Calculated properties

| Compound | Symmetry | System | Method | Remark | Result | observed |
|---|---|---|---|---|---|---|
| beryllium peroxide (BeO2) | Pa-3 | - | hybrid DFT (HSE06) | - | computed band-gap energy 6.77 eV | - |
| Hf2TiSe2Te4 | - | Te-site Bi (BiTe) (next to 3 Hf) in a sheet, 1 in 12 | hybrid DFT (HSE06) | doubtful: it includes the strain energy of another functional's geometry | substitution energy 1.96 eV | - |
| HCdOF(010) surface | Pmn21 | 11.0 Å film | HSE12s | - | computed Eg^dir 4.285 eV | - |
| Ba3Pd7In2 | C2/m | (100) surface, 4.7 Å film | hybrid DFT (HSE06) | - | DOS within ~0.2 eV of EF 0.383 states/eV per atom | - |
| SrV2O5 | P21/m | neutral O vacancy (Vac_O) (next to 3 V), 32-atom cell | r2SCAN+D3(BJ)-ATM | - | M_tot per cell 0.000 μ_B; maximum spin magnetic moment on a single atom 0.786 μ_B | - |
| LaAgZn2 | Fm-3m | (110) surface, 7.2 Å film | DFT (r2SCAN) | - | DOS within ~0.2 eV of EF 0.825 states/eV per atom | - |
| LaNiO3 | R-3c | (11-20) surface, 8.1 Å film | DFT-PBEsol | doubtful | work function 5.47 eV | - |
| TaNb2Ru5 | Pbam | - | HISS | - | computed band-gap energy 0.00 eV | - |
| Zr5Te6 | P-3m1 | Zr-site Lu (LuZr) (site 1 of 4), 1 in 15 | hybrid DFT (HSE06) | - | DOS within ~0.4 eV of EF 0.456 states/eV per atom | - |
| wurtzite indium arsenide | P63mc | In-site Ta (TaIn), 4.17% Ta | AM05 | doubtful: the moment doesn't fit the electron count, so bands are partly filled on this k-mesh | computed HOMO-LUMO energy gap ΔEHL 0.000 eV | - |
| Mo2SeTe3 | C2/m | two-dimensional (2D) nanosheet, 1 layer | r2SCAN+rVV10 | - | energy of cleavage 0.35 J/m² | - |
| Cs2ScCoBr6(10-10) surface | P-3m1 | 13.1 Å film | DFT (r2SCAN) | - | E_surf 0.12 J/m² | - |
| WMo2Cr(110) surface | F-43m | 4.3 Å film | PBEsol+SOC | - | largest single-atom μ_orb (magnitude) 0.006 μ_B | - |
| NbMoO5 | P4/nmm | - | r2SCAN+rVV10 | - | computed band-gap energy 0.00 eV | - |
| BaBePH | P3m1 | - | revTPSS | - | average volume per atom 17.2 Å³ per atom | - |
| germanium selenide (GeSe) | R-3m | two-dimensional (2D) nanosheet, 1 layer | hybrid DFT (HSE06) | doubtful | CBM depth below vacuum 3.11 eV | GeSe (Pnma): electron affinity = 4.27 eV (ionisation energy less the band gap) |
| Sn5BiSb4 | I4/mmm | - | DFT-PBEsol | - | average volume per atom 28.7 Å³ per atom | - |
| chalcopyrite silver thiogallate | - | Ag-site Li (LiAg), 1 in 8 | DFT (r2SCAN) | - | unit-cell parameter a 5.739 Å; c-axis lattice parameter 10.38 Å; average distance from the dopant site to its 4 nearest neighbors 2.474 Å; per-atom volume change ΔV/V0 -0.760 % | - |
| IrIn6 | P4/mmm | Ir-site Ni (NiIr), 1 in 4 | DFT-PBEsol | - | substitution energy 0.07 eV | - |
| Cr6AlP | Pm-3 | neutral Cr-on-Al antisite, 32-atom cell | LAK | - | DOS within ~0.4 eV of EF 0.736 states/eV per atom | - |
| CaScAu4Al2 | R-3m | neutral Au vacancy (VAu) (10-fold site), 32-atom cell | r2SCAN+SOC | - | DOS within ~0.4 eV of EF 0.387 states/eV per atom | - |
| Ga2S2Se | I41md | Ga-site Hg (HgGa), 1 in 12 | DFT (r2SCAN) | doubtful: the moment doesn't fit the electron count, so bands are partly filled on this k-mesh | computed max. energy gap near EF 2.436 eV; computed HOMO-LUMO energy gap ΔEHL 0.000 eV | - |
| Hf10PtSb5 | C2 | neutral Hf vacancy (15-fold site), 32-atom cell, from the pure elements | DFT (r2SCAN) | - | ΔEf 1.90 eV | - |
| Pt6GaAl | P4/mmm | - | mBEEF | - | DOS within ~0.4 eV of EF 0.504 states/eV per atom | - |
| Y3PO3 | P-1 | O-site F (FO) (site 3 of 3), 1 in 12 | DD-r2SCANH | - | computed max. energy gap near EF 1.466 eV; computed HOMO-LUMO energy gap ΔEHL 0.881 eV; M_tot per cell 1 μ_B; maximum spin magnetic moment on a single atom 0.128 μ_B | - |
| V4Rh4Co(001) surface | I4/mmm | 3.6 Å film | HISS | - | work function 4.48 eV | - |
| Au3In2Sb(010) surface | Cmcm | 11.1 Å film | r2SCAN+SOC | doubtful: it includes the strain energy of another functional's geometry | E_surf 0.67 J/m² | - |
| SrMoNiP2 | I-4m2 | - | DFT-PBEsol | - | computed band-gap energy 0.00 eV | - |
| Sr4IrO6 | R-3c | - | mTASK | - | maximum spin magnetic moment on a single atom 0.651 μ_B | - |
| HfTa2NbN4 | P3m1 | neutral Ta vacancy (VTa) (site 2 of 2), 32-atom cell | DFT (r2SCAN) | - | average outward relaxation of the first-neighbor shell around the defect 0.058 Å; maximum host-atom displacement 0.087 Å | - |
| KH3O2 | P21/c | Ba substituting for K, 1 in 8 | PET-OMat-S (machine-learned potential) | - | substitution energy -1.32 eV | - |
| cobalt distannide (CoSn2) | I4/mcm | (100) face, 6.3 Å film | DFT (r2SCAN) | - | DOS within ~0.2 eV of EF 0.711 states/eV per atom | - |